Computed values

DFT (PBEsol) run on YRu3B2 in P6/mmm, Hf substituting for Y, 1 in 6 finished: density of states within about 0.4 eV of the Fermi level = 0.630 states/eV per atom
DFT (LDA) run on CuCrS2 in R3m, rhombohedral, neutral chromium monovacancy, in-plane strain: +3% biaxial, plane: (0001), cell size: 28 atoms, μ_i = μ_i(pure element) finished: formation energy = 1.71 eV
vdW-DF-C09 run on Ge3Sn3N8 in Pm, monoclinic finished: volume = 14.6 Å³ per atom
rev-vdW-DF2 run on PtPdSi2 in Pmc2_1, orthorhombic (remark: doubtful: it includes the strain energy of another functional's geometry) finished: formation energy = -0.56 eV per atom
PBE+D3(BJ) run on NiPS3 in C2/m, monoclinic (remark: not the ground state) finished: lattice constant a = 5.770 Å, lattice constant b = 9.985 Å, lattice constant c = 6.462 Å, density = 3.476 g/cm³, mean distance to the nearest neighbour = 2.125 Å, β of the conventional cell = 107.5 °; vs experiment: a = 5.812 Å (on the paper's own axes)
DFT (PBEsol) run on Zn2STe(11-20) in P3m1, trigonal, d_slab = 8.1 Å finished: ionization energy = 5.49 eV
DFT (PBE) run on Fe2Ni2AuCu in Pm, monoclinic, zinc at the gold position, 16.7% Zn-doped finished: density of states within about 0.4 eV of the Fermi level = 0.869 states/eV per atom, spin polarisation near the Fermi level = -55.67 %, net spin moment of the cell = 38.9 μB, largest spin moment on one atom = 2.673 μB
PET-MAD-S 1.6 (machine-learned potential) run on CaCdZnSb2(11-20) in P3m1, trigonal, d_slab = 6.8 Å finished: surface energy = 0.58 J/m²
DFT (LDA) run on InGaAl2N4(11-20) in P3m1, trigonal, d_slab = 4.9 Å (remark: doubtful: it includes the strain energy of another functional's geometry) finished: surface energy = 1.97 J/m²
DFT (PBE) run on MgZnO2 in Pmmn, orthorhombic finished: volume = 9.9 Å³ per atom
DFT (PBE) run on Si3GeC4 in P-43m, cubic finished: highest zone-centre vibration of the computed cell = 789.1 cm⁻¹, energy of mixing from SiC and GeC in the F-43m structure = 6.701 meV/atom
hybrid DFT (HSE06) run on NaCuCl2 in P3m1 finished: theoretical band gap = 2.81 eV